Simulation summary

DFT (PBEsol) run on scandium monocarbide in Pnma, no. 62 finished: net magnetization = 0.00 μ_B/atom
r2SCAN+rVV10 run on (311)-oriented OsSc2Zn surface in Fm-3m, no. 225 finished: surface energy γ = 2.04 J/m²
r2SCAN meta-GGA run on NiIrGe2 in P21/m finished: ρ_calc = 11.22 g/cm³, E_compound − E_competing phases = 15 meV atom⁻¹, atomization energy per atom = 5.19 eV per atom, Fermi-level density of states = 0.21 per eV per atom
r2SCAN+rVV10 run on Ti3CrCo2 in P-3m1 finished: atomic volume = 13.3 Å³/atom
r2SCAN meta-GGA run on Pr2Hf2O7 in Fd-3m finished: enthalpy of formation = -3.78 eV per atom
a search for surface states (r2SCAN) run on Ruddlesden–Popper O7Sr3Ti2 in I4/mmm, no. 139 finished: theoretical energy depth to which empty surface states extend into the bandgap = 0.05 eV, theoretical energy by which filled surface states extend into the bandgap = 0.00 eV, theoretical energy range of the band gap covered by surface states = 0.05 eV
r2SCAN+U run on Li2NiO8Sn3 in R-3m, no. 166 finished: atomic volume = 11.8 Å³/atom
rev-vdW-DF2 run on Ta2PdS6 in C2/m finished: atomic volume = 19.4 Å³/atom [measured: volume = 19.25 Å³/atom (diffraction)]
r2SCAN meta-GGA run on Ru16Si15Sn in Fm-3m, no. 225 finished: ρ_calc = 8.85 g/cm³, E_compound − E_competing phases = 47 meV atom⁻¹, atomization energy per atom = 6.02 eV per atom, Fermi-level density of states = 0.12 per eV per atom
r2SCAN+rVV10 run on Ag16AuIn15Se8Te24 in P1, no. 1 (remark: the magnetic order is undecided) finished: largest site-resolved magnetic moment = 0.12 Bohr magnetons, volume magnetization μ0M = 0.01 T, modulus of the electron spin polarization P(EF) = 4 %
r2SCAN+U run on Mn5O12V4 in C2/c, no. 15 finished: enthalpy of formation = -2.29 eV per atom
r2SCAN+rVV10 run on (001)-oriented carbon disulfide surface in Cmce, no. 64 finished: surface energy γ = 0.10 J/m²